r2SCAN meta-GGA gives LuN (Fm-3m) a computed minimum vertical gap between the valence and conduction bands of 0.89 eV. Experimentally, it has a smallest direct gap of 1.6 eV (optical interband edge). HSE06 hybrid DFT predicts that Mn5Si3O12 (Ia-3d) has a computed minimum vertical gap between the valence and conduction bands of 2.83 eV. AM05 predicts that orthorhombic YbCl2 (ytterbium dichloride) (Pbca) has a computed minimum vertical gap between the valence and conduction bands of 0.95 eV. HSEsol gives vacancy-ordered double perovskite cesium hexabromostannate(IV) a computed minimum vertical gap between the valence and conduction bands of 2.52 eV. revPBE gives downeyite (selenious anhydride) a computed minimum vertical gap between the valence and conduction bands of 3.62 eV. mTASK gives trigonal ZrSeS (P3m1) (on the r2SCAN+rVV10 structure) a computed minimum vertical gap between the valence and conduction bands of 2.14 eV. HISS predicts that antifluorite disodium telluride (on the r2SCAN+rVV10 structure) has a computed minimum vertical gap between the valence and conduction bands of 3.26 eV. LAK predicts that TiOBr (Pmmn) has a computed minimum vertical gap between the valence and conduction bands of 0.64 eV. As measured, it has a band gap of 1.65 eV (bulk). G0W0@r2SCAN gives M'-yttrium orthotantalate (P2/c) (on the r2SCAN structure) a computed minimum vertical gap between the valence and conduction bands of 6.74 eV. In the lab, YTaO4 (C2/c) shows a band gap of 5.0 eV (transmittance). B3LYP gives Pd3P2S8 (P-3m1) a computed minimum vertical gap between the valence and conduction bands of 3.06 eV. evGW0 gives tetragonal bismuth(III) oxybromide (on the r2SCAN+rVV10 structure) a computed minimum vertical gap between the valence and conduction bands of 4.03 eV. Experiment gives it a smallest direct gap of 3.0 eV (293 K, optical absorption). HSEsol gives zero-dimensional perovskite tetracesium lead hexabromide a computed minimum vertical gap between the valence and conduction bands of 4.65 eV. Experiment gives it an optical gap of 3.94 eV (single crystal, 295 K, optical absorption). G0W0@r2SCAN gives tetragonal Tl4PbTe3 (I4/mcm) (on the r2SCAN+rVV10 structure) a computed minimum vertical gap between the valence and conduction bands of 0.62 eV. When Tl4PbTe3 (I4/mcm) is measured, the band gap is 0.19 eV (tetragonal, single crystal, ellipsometry / UV-vis diffuse reflectance). LAK gives SrZrO3 (Pnma) a computed minimum vertical gap between the valence and conduction bands of 4.33 eV. HSE06 hybrid DFT predicts that orthorhombic Ba3ThSe7 (Imm2) has a computed minimum vertical gap between the valence and conduction bands of 1.88 eV. HSE06 hybrid DFT gives Bi2I4O13 (P212121) (on the r2SCAN structure) a computed minimum vertical gap between the valence and conduction bands of 4.46 eV. PBE0 gives orthorhombic Sr4V2O4(Se2O5)(SeO3)4 (Fdd2) a computed minimum vertical gap between the valence and conduction bands of 5.01 eV. When it is measured, the band gap is 2.66 eV (powder, UV-vis diffuse reflectance). B3LYP predicts that vacancy-ordered double perovskite rubidium hexabromostannate(IV) has a computed minimum vertical gap between the valence and conduction bands of 2.69 eV. r2SCAN+D3 gives orthorhombic MoI2 (molybdenum(II) iodide) (Cmce) a computed minimum vertical gap between the valence and conduction bands of 1.89 eV. r2SCANh gives SrIn2O4 (Pnma) a computed minimum vertical gap between the valence and conduction bands of 3.50 eV. In the lab, it shows a band gap of 3.6 eV (tunnel structure). PBE0 gives spinel cadmium indium oxide a computed minimum vertical gap between the valence and conduction bands of 3.31 eV. DD-r2SCANH with spin-orbit coupling gives lorandite (TlAsS2) (on the r2SCAN+rVV10 structure) a computed minimum vertical gap between the valence and conduction bands of 2.51 eV. In experiments on it, the band gap is 1.8 eV (lorandite). optB88-vdW predicts that natrotantite (Na2Ta4O11) has a computed minimum vertical gap between the valence and conduction bands of 3.61 eV. In the lab, it shows a smallest direct gap of 4.5 eV (powder, UV-vis diffuse reflectance). mBJ gives iridarsenite (iridium diarsenide) (on the r2SCAN structure) a computed minimum vertical gap between the valence and conduction bands of 1.20 eV.